Calculated properties

Measurements on RuNbB (Pmma) find a band gap of 0 eV (a metal, no gap). With HISS, we obtain for RuNbB [P-62m, hexagonal] a calculated band gap of 0.0 eV.
With hybrid DFT (HSE06), we obtain for LiAg3Sr4As4 [I-42m] an energy of formation of -0.9 eV/atom.